Computed values

Within SevenNet-0 (machine-learned potential), monoclinic Sr4RuIrO8 [C2/m, #12] is found to have a shear modulus (Hill average) of 40.14 GPa, a Young's modulus (Hill average) of 108.1 GPa, a Poisson's ratio (Hill average) of 0.346, a longitudinal speed of sound in a polycrystal of 5.147 km/s, a transverse speed of sound in a polycrystal of 2.497 km/s and an elastic Debye temperature of 344.8 K.

monoclinic Ga3AlN4 [Cm, #8] (-1.2% [001] uniaxial strain) was studied in PET-OMAD-S (machine-learned potential), where its energy relative to the unstrained cell equals 1.399 meV/atom and its uniaxial stress, positive in tension equals -3.321 GPa.

Within PBE+D3(BJ), trigonal VSnS4 [P3m1, #156] is found to have a density of 4.155 g/cm³, a mean distance to the nearest neighbour of 2.469 Å, a lattice constant a of 3.471 Å, a lattice constant c of 11.41 Å and a mean distance from the V site to its 6 nearest neighbours of 2.408 Å.

orthorhombic BiSb3Se2Te4 [Imm2, #44] (under 1.5 GPa) was studied in TPSS, where its density of states within about 0.2 eV of the Fermi level equals 0.578 states/eV per atom.

trigonal TaHfN [P31m, #157] was studied in DFT-r2SCAN, where its theoretical band gap equals 0.00 eV.

Within DFT-PBEsol, w-BN [P63mc] (-0.8% biaxial strain in the (10-10) plane) is found to have an energy relative to the unstrained cell of 2.643 meV/atom and a mean in-plane stress, positive in tension of -8.619 GPa.

FeMo [Pm-3m] was studied in revPBE, where its volume equals 14.0 Å³ per atom.

Within DFT-PBE, an atomically thin sheet of SnPtS4 (-1% in-plane biaxial strain) is found to have an ionization energy of 6.05 eV.

Within DFT (LDA), tetragonal ZnSiF6 [P4/mmm, #123] is found to have a volume of 13.6 Å³ per atom.

TiB [Pnma] (+1% biaxial strain in the (001) plane) was studied in DFT (LDA), where its lattice constant a equals 6.072 Å, its lattice constant b equals 3.038 Å, its lattice constant c equals 4.474 Å, its density equals 4.722 g/cm³, its mean distance to the nearest neighbour equals 2.062 Å and its shortest distance from B to its first shell of neighbours equals 1.800 Å. Measurements on TiB (Pnma) find a = 6.14, b = 3.06, c = 4.57 Å (polycrystal, Debye-Scherrer X-ray powder diffraction, on the paper's own axes). Measurements on unstrained TiB (Pnma) find a density of 4.5 g/cm³.

Cd5SeTe4 [R3m] (-1.6% biaxial strain in the (0001) plane) was studied in DFT-PBE, where its volume equals 34.6 Å³ per atom.

An atomically thin sheet of VTe2 (lattice parameters set to CrTe2 values) was studied in DFT-PBE (remark: doubtful), where its density of states within about 0.2 eV of the Fermi level equals 0.647 states/eV per atom and its spin polarisation near the Fermi level equals 60.68 %.

Within DFT-PBE, tetragonal Sr2ZrTiO6 [P4/mmm, #123] (under 6 GPa) is found to have a change in volume of -3.416 %.

orthorhombic ScNiZn [Cmcm, #63] was studied in PET-OMat-S (machine-learned potential), where its bulk modulus equals 104 GPa.

Within SevenNet-l3i5 (machine-learned potential), trigonal NbMoN [P3m1, #156] is found to have a bulk modulus of 218 GPa.

Within PET-MAD-S 1.6 (machine-learned potential), hexagonal Ta2NbN3 [P-6, #174] (under biaxial strain of +2% in the (10-10) plane) is found to have a volume of 11.8 Å³ per atom.

Within PET-MAD-S 1.6 (machine-learned potential), AlB2-type YSi2 is found to have a bulk modulus of 81 GPa.

tetragonal Ba2TaSnO6 [P4/mmm, #123] was studied in DFT-PBEsol, where its bulk modulus equals 135 GPa.

Within MACE-MPA-0 (machine-learned potential), tetragonal NaZn2Ge2 [I4/mmm, #139] (under 0.5 GPa) is found to have a volume of 19.7 Å³ per atom.

Within PET-MAD-S 1.6 (machine-learned potential), rhombohedral KClF2 [R-3m, #166] is found to have an elastic constant C44 of 13.41 GPa, a Poisson's ratio (Hill average) of 0.362, a longitudinal speed of sound in a polycrystal of 3.798 km/s, a transverse speed of sound in a polycrystal of 1.768 km/s and an elastic Debye temperature of 229.2 K.

An atomically thin sheet of Cd2AsI was studied in PBE+D3(BJ), where its ionization energy equals 4.21 eV.

orthorhombic Hf2TiO6 [Immm, #71] was studied in DFT-PBE, where its formation energy equals -3.22 eV per atom.

Within DFT-PBE, orthorhombic Ag3Cu3Sn2 [Pmm2, #25] (under biaxial strain of +1.5% in the (100) plane) is found to have a density of states within about 0.2 eV of the Fermi level of 0.299 states/eV per atom and a mean in-plane stress, positive in tension of 0.946 GPa.

Within DFT (LDA), MgHgF4 [Cmmm] (+1.6% biaxial strain in the (100) plane) is found to have an energy relative to the unstrained cell of 4.280 meV/atom and a mean in-plane stress, positive in tension of 3.624 GPa.

Within DFT-PBE, a sheet of ZrTiTe4 (+2.4% biaxial strain in its plane) is found to have a work function of 4.93 eV.

Within DFT-HSE06, an atomically thin sheet of ZrSe2 (lattice parameters set to PtSe2 values) is found to have an ionization energy of 5.89 eV.

cubic Sr2HfSnO6 [Fm-3m, #225] was studied in DFT-r2SCAN, where its formation energy equals -3.05 eV per atom.

rhombohedral Ta3CN2 [R32, #155] was studied in DFT-PBE, where its volume equals 11.0 Å³ per atom.

monoclinic Ge2Sb2Te5 [Cm, #8] (under biaxial strain of -2% in the (001) plane) was studied in DFT-PBE, where its mean in-plane stress, positive in tension equals -1.849 GPa.

Within DFT (LDA), trigonal Zn2GeO3 [P3m1, #156] is found to have a hole mass (harmonic mean over directions) of 1.557 m_e.

rhombohedral NiRuAl5 [R3m, #160] was studied in DFT-PBEsol, where its volume equals 14.4 Å³ per atom.

Within DFT-PBEsol, hawleyite (CdS) (-3% [001] uniaxial strain) (remark: without LO-TO splitting) is found to have a highest zone-center phonon of 239 cm⁻¹. As measured, CdS (F-43m) has a highest zone-centre phonon of 246 cm⁻¹ (film, 4.1 nm, 100 K, in situ resonant Raman).